Computed values

ZnSbAsO (P4/nmm) (under an applied pressure of 12 GPa) was studied in DFT (r2SCAN), where its cell parameter a equals 3.782 angstrom, its unit-cell parameter c equals 8.500 angstrom, its crystal density equals 7.594 g/cc, its ⟨d_NN⟩ equals 2.351 angstrom, its shortest O–neighbor distance in the first coordination shell equals 2.227 angstrom and its distance from O to its farthest first-shell neighbor equals 2.227 angstrom. Within DFT (PBE), Zr₄HfO₁₀ (R3̄m) is found to have a cell parameter a of 3.613 angstrom, a unit-cell parameter c of 44.25 angstrom, a crystal density of 7.007 g/cc, a ⟨d_NN⟩ of 2.207 angstrom, a shortest Hf–neighbor distance in the first coordination shell of 2.185 angstrom and a distance from Hf to its farthest first-shell neighbor of 2.206 angstrom. Within DFT (PBEsol), CuNi₄La (P6̄m2) (+0.5% uniaxial deformation along [0001]) is found to have a cell parameter a of 4.945 angstrom, a unit-cell parameter c of 3.949 angstrom, a crystal density of 8.684 g/cc, a ⟨d_NN⟩ of 2.503 angstrom, a shortest Ni–neighbor distance in the first coordination shell of 2.431 angstrom and a distance from Ni to its farthest first-shell neighbor of 2.488 angstrom. Within PBE+D3(BJ), MoTiS₂Se₂ (P3m1) (-0.5% uniaxial deformation along [11̄00]) is found to have a cell parameter a of 3.274 angstrom, a unit-cell parameter c of 12.19 angstrom, a crystal density of 5.349 g/cc, a ⟨d_NN⟩ of 2.448 angstrom, a shortest S–neighbor distance in the first coordination shell of 2.391 angstrom and a distance from S to its farthest first-shell neighbor of 2.417 angstrom. Within DFT (PBEsol), PtNi3Ge4 (Pm) (+1.5% biaxial strain in the (100) plane) is found to have a cell parameter a of 5.314 angstrom, a cell parameter along the b axis of 3.562 angstrom, a unit-cell parameter c of 5.955 angstrom, a crystal density of 9.748 g/cc, a ⟨d_NN⟩ of 2.369 angstrom and a shortest Ni–neighbor distance in the first coordination shell of 2.306 angstrom. Within DFT (PBEsol), wurtzite MgTe is found to have a cell parameter a of 4.562 angstrom, a unit-cell parameter c of 7.414 angstrom, a crystal density of 3.775 g/cc, a ⟨d_NN⟩ of 2.788 angstrom, a shortest Te–neighbor distance in the first coordination shell of 2.788 angstrom and a distance from Te to its farthest first-shell neighbor of 2.794 angstrom. As measured, it has a = 4.54, c = 7.395 Å and a density of 3.85 g/cm³ (wurtzite). Re2S3Se (P3m1) (at 1.5 GPa) was studied in r²SCAN+D3(BJ), where its cell parameter a equals 3.201 angstrom, its unit-cell parameter c equals 12.01 angstrom, its crystal density equals 8.531 g/cc, its ⟨d_NN⟩ equals 2.402 angstrom and its average distance from the Re site to its 6 nearest neighbors equals 2.420 angstrom. Within DFT (r2SCAN), V₄CN₃ (P3m1) (-1.5% uniaxial deformation along [112̄0]) is found to have a cell parameter a of 3.041 angstrom, a unit-cell parameter c of 10.86 angstrom, a crystal density of 4.974 g/cc, a ⟨d_NN⟩ of 1.884 angstrom, a shortest N–neighbor distance in the first coordination shell of 1.862 angstrom and a distance from N to its farthest first-shell neighbor of 1.944 angstrom. BiP₆ (C2/m) (+1.5% uniaxial deformation along [001]) was studied in DFT (PBEsol), where its cell parameter a equals 10.72 angstrom, its cell parameter along the b axis equals 3.464 angstrom, its unit-cell parameter c equals 8.604 angstrom, its crystal density equals 5.045 g/cc, its ⟨d_NN⟩ equals 2.355 angstrom and its shortest P–neighbor distance in the first coordination shell equals 2.233 angstrom. Within PBE+U, VSrGeO₅ (C2/c) is found to have a cell parameter a of 6.877 angstrom, a cell parameter along the b axis of 9.183 angstrom, a unit-cell parameter c of 7.200 angstrom and a conventional unit cell angle β of 113.4 degrees. Within DFT (PBEsol), zinc-blende GaAs (F4̄3m) (+2% uniaxial deformation along [111]) is found to have a cell parameter a of 5.686 angstrom, a crystal density of 5.229 g/cc, a ⟨d_NN⟩ of 2.456 angstrom, a shortest Ga–neighbor distance in the first coordination shell of 2.456 angstrom, a distance from Ga to its farthest first-shell neighbor of 2.480 angstrom and an average strain perpendicular to the loading direction of -0.347 %. Experimentally, GaAs (F-43m) has a = 5.65 Å (unstrained). Experimentally, unstrained GaAs (cubic, F-43m) has a density of 5.3 g/cm³ (single crystal). Within DFT (PBEsol), orthorhombic tridymite (SiO₂) (C222₁) (+3% uniaxial deformation along [010]) is found to have a cell parameter a of 4.992 angstrom, a cell parameter along the b axis of 9.106 angstrom, a crystal density of 2.130 g/cc, a ⟨d_NN⟩ of 1.614 angstrom, a shortest Si–neighbor distance in the first coordination shell of 1.609 angstrom and a distance from Si to its farthest first-shell neighbor of 1.620 angstrom. Measurements on SiO2 (C2221) find a = 5.034, b = 8.755, c = 8.212 Å (diffraction, on the paper's own axes). Measurements on unstrained SiO2 (α-tridymite, C2221) find a density of 2.26 g/cm³ (natural mineral). InGa4AlN6 (Cm) was studied in DFT (PBEsol), where its cell parameter a equals 11.90 angstrom, its cell parameter along the b axis equals 3.221 angstrom, its unit-cell parameter c equals 7.688 angstrom, its crystal density equals 5.898 g/cc, its ⟨d_NN⟩ equals 1.941 angstrom and its conventional unit cell angle β equals 105.3 degrees. Within DFT (PBE), BaHfAu8Sb4 (C2/m) is found to have a cell parameter a of 16.05 angstrom, a cell parameter along the b axis of 5.337 angstrom, a unit-cell parameter c of 7.553 angstrom, a crystal density of 12.21 g/cc, a ⟨d_NN⟩ of 2.833 angstrom and a conventional unit cell angle β of 90.14 degrees. Ni₂Fe₅ (C2/m) was studied in DFT (PBEsol), where its cell parameter a equals 8.235 angstrom, its cell parameter along the b axis equals 2.432 angstrom, its unit-cell parameter c equals 7.692 angstrom, its crystal density equals 8.624 g/cc, its ⟨d_NN⟩ equals 2.426 angstrom and its conventional unit cell angle β equals 97.60 degrees. Within DFT (r2SCAN), NaCl-type SnTe (under an applied pressure of 1 GPa) is found to have a cell parameter a of 6.312 angstrom, a crystal density of 6.505 g/cc, a ⟨d_NN⟩ of 3.156 angstrom, a shortest Sn–neighbor distance in the first coordination shell of 3.156 angstrom, a distance from Sn to its farthest first-shell neighbor of 3.156 angstrom and a relative change in volume ΔV/V_0 of -2.125 %. In experiments on SnTe (Fm-3m) at ambient pressure, the density is 6.445 g/cm³ (single crystal, 300 K). In experiments on SnTe (NaCl type, Fm-3m) at ambient pressure, a = 6.327 Å (tin-saturated). CuFeRe₂ (Pmm2) (-3.6% uniaxial deformation along [001]) was studied in DFT (PBE), where its cell parameter a equals 2.730 angstrom, its cell parameter along the b axis equals 4.291 angstrom, its unit-cell parameter c equals 4.514 angstrom, its crystal density equals 15.44 g/cc, its ⟨d_NN⟩ equals 2.623 angstrom and its shortest Cu–neighbor distance in the first coordination shell equals 2.620 angstrom. GdCo2SnGe (I4mm) was studied in DFT (PBE), where its cell parameter a equals 4.077 angstrom, its unit-cell parameter c equals 10.79 angstrom, its crystal density equals 8.639 g/cc and its ⟨d_NN⟩ equals 2.522 angstrom. SnAg₃ (P6̄m2) (under an applied pressure of 2.5 GPa) was studied in DFT-LDA, where its cell parameter a equals 2.981 angstrom, its unit-cell parameter c equals 9.181 angstrom, its crystal density equals 10.40 g/cc, its ⟨d_NN⟩ equals 2.827 angstrom, its shortest Sn–neighbor distance in the first coordination shell equals 2.953 angstrom and its distance from Sn to its farthest first-shell neighbor equals 2.981 angstrom. In the lab, SnAg3 (Pmmn) at ambient pressure shows a density of 9.83 g/cm³ (aged filings). Within DFT (PBEsol), alpha-GeTe (R3m) is found to have a cell parameter a of 4.156 angstrom, a unit-cell parameter c of 10.44 angstrom, a crystal density of 6.385 g/cc and a ⟨d_NN⟩ of 2.827 angstrom. Measurements on it find a = 4.165, c = 10.67 Å (rhombohedral distorted rocksalt, 309 K, hexagonal setting, neutron powder diffraction) and a density of 6.19 g/cm³ (298 K). ZrReS3Te (P3m1) (-1.2% biaxial strain in the (0001) plane) was studied in PBE+D3(BJ), where its cell parameter a equals 3.352 angstrom, its unit-cell parameter c equals 12.51 angstrom, its crystal density equals 6.836 g/cc, its ⟨d_NN⟩ equals 2.524 angstrom, its shortest Te–neighbor distance in the first coordination shell equals 2.948 angstrom and its distance from Te to its farthest first-shell neighbor equals 2.948 angstrom. Zn₂Eu₂P₃ (C2/m) was studied in PBE+U, where its cell parameter a equals 15.72 angstrom, its cell parameter along the b axis equals 4.145 angstrom, its unit-cell parameter c equals 11.59 angstrom and its conventional unit cell angle β equals 126.7 degrees. In the lab, Zn2Eu2P3 (C2/m) shows a = 15.653, b = 4.127, c = 11.552 Å (single crystal, 200 K, single-crystal X-ray diffraction, on the paper's own axes). Al₃GaInN₅ (R3m) (+2% isotropic strain within the (0001) plane) was studied in DFT (PBE), where its cell parameter a equals 3.281 angstrom, its unit-cell parameter c equals 39.46 angstrom, its crystal density equals 4.543 g/cc, its ⟨d_NN⟩ equals 1.938 angstrom, its shortest N–neighbor distance in the first coordination shell equals 1.875 angstrom and its distance from N to its farthest first-shell neighbor equals 2.102 angstrom. Within DFT (PBE), MoW₂O₉ (Cmmm) (+2% isotropic strain within the (010) plane) is found to have a cell parameter a of 7.609 angstrom, a cell parameter along the b axis of 12.81 angstrom, a unit-cell parameter c of 3.906 angstrom, a crystal density of 5.301 g/cc, a ⟨d_NN⟩ of 1.930 angstrom and a shortest W–neighbor distance in the first coordination shell of 1.917 angstrom.